Computed values

We ran MACE-MPA-0 (machine-learned potential) on ordered Al₀.₅Ga₀.₅As (F4̄3m) and found that its volume per atom is 23.5 Å3/atom.
We ran PET-MAD-S 1.6 (machine-learned potential) on ordered Si₂.₅Ge₀.₅C₂ (R3m) and found that its volume per atom is 12.6 Å3/atom.
We ran PBE on ordered Sc₀.₂₅Al₀.₇₅N (Pm3̄m) (at p = 8 GPa) and found that its volume per atom is 9.1 Å3/atom.
We ran r2SCAN on ordered InP₀.₇₅As₀.₂₅ (Cm) (+0.5% equibiaxial strain in (001)) and found that its volume per atom is 26.6 Å3/atom.
Experimentally, La3In (Pm-3m) has a volume of 32.88 Å³/atom (diffraction). When Cu3Au-type La₃In (Pm3̄m) is calculated with PET-OMat-S (machine-learned potential), the volume per atom is 32.6 Å3/atom.
Experimentally, unstrained Sc3BSn (Pm-3m) has a volume of 19.10 Å³/atom (diffraction). We ran PET-OMat-S (machine-learned potential) on Sc₃BSn (Pm3̄m) (-2% [111] uniaxial strain) and found that its volume per atom is 20.0 Å3/atom.
We ran PBE on HfV₂H₄ (I4₁/a) (+2% equibiaxial strain in (100)) and found that its volume per atom is 8.4 Å3/atom.
When Nb2CN (R-3m) (+3.6% biaxial strain in the (0001) plane) is calculated with SevenNet-l3i5 (machine-learned potential), the volume per atom is 11.6 Å3/atom.
When unstrained TiN (Fm-3m) is measured, the volume is 9.49 Å³/atom (diffraction). We ran PBE+D3(BJ)-ATM on rock-salt TiN (Fm-3m) (-0.75% biaxial strain in the (001) plane) and found that its volume per atom is 9.2 Å3/atom.
We ran PBEsol on Sr2TiNbO6 (P4/mmm) (-0.8% uniaxial strain along [001]) and found that its volume per atom is 12.4 Å3/atom.
In the lab, unstrained SnO (P4/nmm) shows a volume of 17.48 Å³/atom (diffraction). We ran PET-OMAD-S+D3(BJ) (machine-learned potential) on tin monoxide (SnO) (Pmn2₁) (-2% [001] uniaxial strain) (remark: doubtful: it relaxed to a cell whose proportions differ from the given one's by over 8%) and found that its volume per atom is 16.3 Å3/atom.
When B₇P₃Sb₄ (R3m) is calculated with PET-MAD-S 1.6+D3(BJ) (machine-learned potential), the volume per atom is 15.0 Å3/atom.
When TiNbO₄ (Pca2₁) (-3.6% equibiaxial strain in (100)) is calculated with r2SCAN (remark: doubtful), the volume per atom is 11.2 Å3/atom.
We ran EAM (force field) on Pt₃Au (Pm3̄m) and found that its volume per atom is 15.5 Å3/atom.
When ordered Ta₀.₅Nb₀.₅SSe (P3m1) is calculated with PBE+D3(BJ), the volume per atom is 20.0 Å3/atom.
We ran MACE-MPA-0 (machine-learned potential) on NaCl-type tin monophosphide (-1.5% [001] uniaxial strain) and found that its volume per atom is 21.1 Å3/atom.
Experiment gives unstrained AuSn2 (Pbca) a volume of 23.72 Å³/atom (diffraction). When AuSn2 (I4/mmm) (-3.6% biaxial strain in the (001) plane) is calculated with PBEsol, the volume per atom is 22.3 Å3/atom.
We ran LDA on Sb2P2Se3Te3 (Pm) and found that its volume per atom is 26.7 Å3/atom.
When Y₅Pb₃ (P6₃/mcm) (+3% equibiaxial strain in (101̄0)) is calculated with PET-OMAD-S (machine-learned potential), the volume per atom is 29.6 Å3/atom.
When ordered LiCd₀.₅Zn₀.₅P (R3m) (-1.5% [11̄00] uniaxial strain) is calculated with PBE, the volume per atom is 17.4 Å3/atom.
When B₅As₂Sb₃ (R3m) is calculated with PET-OMat-S (machine-learned potential), the volume per atom is 16.6 Å3/atom.
When NbW (Cmmm) (-0.75% uniaxial strain along [010]) is calculated with PBE, the volume per atom is 16.9 Å3/atom.
We ran PET-OMat-S (machine-learned potential) on LiCaGa (P6̄m2) (-1.6% equibiaxial strain in (0001)) and found that its volume per atom is 23.2 Å3/atom.
We ran LDA on L10 NiCu and found that its volume per atom is 10.4 Å3/atom.
We ran EAM (force field) on FePtNi₂ (Pmma) (+1.2% [100] uniaxial strain) and found that its volume per atom is 11.7 Å3/atom.
Experimentally, GaP (F-43m) has a volume of 20.24 Å³/atom (diffraction). When zincblende gallium phosphide (F4̄3m) is calculated with LAK, the volume per atom is 21.0 Å3/atom.
We ran PET-MAD-S 1.6 (machine-learned potential) on CdSr₃F₈ (C2/m) and found that its volume per atom is 15.3 Å3/atom.
We ran PBE on Hf₂FeRh₅B₂ (P4/mbm) and found that its volume per atom is 13.4 Å3/atom.
We ran LAK on VWSi₄ (C2/m) and found that its volume per atom is 13.1 Å3/atom.
Experiment gives GaAs (F-43m) a volume of 22.59 Å³/atom (diffraction). We ran PBEsol+D3 on rocksalt gallium arsenide (Fm3̄m) and found that its volume per atom is 18.4 Å3/atom.
When KEuHfNbO6 (F-43m) is calculated with PBEsol, the volume per atom is 13.2 Å3/atom.
We ran PBE on SmV₁₀Mo₂ (Immm) and found that its volume per atom is 15.5 Å3/atom.